## Pt3Al (I4/mcm), Pd substituting for Pt (site 1 of 2), 1 in 24
r²SCAN+rVV10 results
density of states within about 0.4 eV of the Fermi level: 0.481 states/eV per atom

## SnSi13 (I-4m2), neutral H interstitial defect, 28-atom supercell
HSE06 results
calculated widest gap near the Fermi level: 0.465 eV
calculated gap between filled and empty levels: 0.000 eV

## InSb5Te9 (Cm), sheet, 1 layer
HISS results
calculated band gap: 0.9 eV

## Sc3ZrGa12 (P4/mmm), neutral Ga vacancy (site 2 of 5), 32-atom cell
r²SCAN+rVV10 results
remark: doubtful
density of states within about 0.4 eV of the Fermi level: 0.321 states/eV per atom

## (1 1 0) Ti4Ag3 surface (I4/mmm), film thickness 8.1 Å
r2SCAN results
density of states within about 0.2 eV of the Fermi level: 1.260 states/eV per atom

## magnesium orthovanadate (R-3m)
HSE06 results
formation energy: -2.6 eV per atom

## Rb2Li4Ac2Bi3Sb (Cm)
r2SCAN results
transverse speed of sound in a polycrystal: 1.811 km/s
elastic Debye temperature: 184.5 K

## (1 1 0) MgSc2Fe surface (P4/mmm), film thickness 4.4 Å
r²SCAN+SOC results
work function: 3.4 eV

## (1 1 1) L12 Mn3Sb surface, film thickness 8.7 Å
PBEsol results
work function: 4.4 eV

## CaMg2Pd9 (P4/mmm)
BLYP results
density of states within about 0.4 eV of the Fermi level: 0.805 states/eV per atom

## VPt12Au3 (P4/mmm), neutral Pt vacancy (site 5 of 5), 32-atom supercell
r2SCAN results
density of states within about 0.4 eV of the Fermi level: 1.028 states/eV per atom

## Mg2Si (Fm-3m)
r2SCAN results
volume: 21 Å³ per atom
experiment: volume = 21.34 Å³/atom (diffraction)

## TiTaMn, (110)-oriented film, approx. thickness 11 Å, Hf instead of the outermost Mn
LDA results
work function: 4.4 eV

## LuAuIn (P-62m), (10-10) surface, 6.7 Å film
r2SCAN results
remark: doubtful
density of states within about 0.2 eV of the Fermi level: 0.628 states/eV per atom

## (1 0 0) Al2PAs surface (Pca21), film thickness 10.2 Å
LDA results
ionization energy: 5.7 eV

## AsSBr (P21/m)
HSE06+D3 results
calculated smallest direct gap: 1.956 eV